Calculated properties

With GGA-PBE, we obtain for BaSnO$_2$S (P4/mmm) (10 GPa) a volume of 17 Å3/atom. Calculations on BiPSTe$_2$ (R3m) with MACE-MPA-0+D3(BJ) (machine-learned potential) yield a volume of 28 Å3/atom. Calculations on ZrSnS$_2$Se$_2$ (P3m1) with LDA yield a volume of 23 Å3/atom. With GGA-PBE, we obtain for NaW$_3$O$_9$ (P6/mmm) a volume of 14 Å3/atom. Calculations on HfZrRe2Si2 (Amm2) with PET-OMAD-S (machine-learned potential) yield a volume of 16 Å3/atom. With GGA-PBE, we obtain for Ba$_2$SeI$_2$ (Ibam) a volume of 49 Å3/atom. Calculations on willemite-II Si3N4 (I-43d) (at 15 GPa) with PET-MAD-S 1.6 (machine-learned potential) yield a volume of 9 Å3/atom. Experiment gives Si3N4 (P63/m) at ambient pressure a volume of 10.39 Å³/atom (150 K, diffraction). Calculations on VFeC (P3m1) (+1.6% uniaxial strain along [0001]) with MACE-MPA-0 (machine-learned potential) yield a volume of 10 Å3/atom. With GGA-PBEsol, we obtain for TaNbO$_4$ (Cmmm) (10 GPa) a volume of 11 Å3/atom. Calculations on ZnI2O6 (P21) (-1.5% biaxial strain in the (001) plane) with r²SCAN yield a volume of 14 Å3/atom. Calculations on NiCuSe$_2$S$_2$ (P2/m) (+0.5% axial strain in the [001] direction) with CHGNet 0.3.0 (machine-learned potential) yield a volume of 17 Å3/atom. With GGA-PBEsol, we obtain for Cu$_4$In$_3$Sn (Pmm2) (+1% axial strain in the [100] direction) a volume of 18 Å3/atom. With optB88-vdW, we obtain for trigonal Se ((0001) biaxial strain, ε = +1.6%) a volume of 27 Å3/atom. Experiment gives unstrained Se (P3121) a volume of 26.10 Å³/atom (diffraction). Calculations on MoSSe (P-6m2) with CHGNet 0.3.0+D3(BJ) (machine-learned potential) yield a volume of 19 Å3/atom. With GGA-PBEsol, we obtain for MnFe3 (Pm-3m) (remark: doubtful) a volume of 10 Å3/atom. Calculations on 1T-HfSe$_2$ (P$\bar{3}$m1) with optB88-vdW yield a volume of 26 Å3/atom. With GGA-PBEsol, we obtain for InI (Cmcm) (-0.8% axial strain in the [010] direction) a volume of 35 Å3/atom. When unstrained InI (Cmcm) is measured, the volume is 37.20 Å³/atom (diffraction). With GGA-PBEsol, we obtain for ZrTa$_2$C$_3$ (P$\bar{3}$m1) a volume of 11 Å3/atom. Calculations on ScB3P4 (Amm2) with rVV10 yield a volume of 18 Å3/atom. Calculations on Hg (C2/m) with GGA-PBE (remark: doubtful) yield a volume of 30 Å3/atom. As measured, Hg (P21/c) has a volume of 45.13 Å³/atom (diffraction). With SevenNet-0+D3(BJ) (machine-learned potential), we obtain for GeSi$_3$O$_8$ (P3) a volume of 16 Å3/atom. With PBE+D3(BJ), we obtain for cubic perovskite CsSnBr$_3$ (+2% axial strain in the [110] direction) a volume of 40 Å3/atom. Calculations on Cs$_2$HgCl$_4$ (P2$_1$) ((010) biaxial strain, ε = -0.8%) with PET-OMat-S (machine-learned potential) yield a volume of 41 Å3/atom. Experimentally, unstrained Cs2HgCl4 (Pnma) has a volume of 35.76 Å³/atom (295 K, diffraction). With r²SCAN, we obtain for orthorhombic perovskite NaZnF$_3$ ((001) biaxial strain, ε = -1.5%) a volume of 11 Å3/atom. Experimentally, unstrained NaZnF3 (Pnma) has a volume of 11.72 Å³/atom (293 K, diffraction).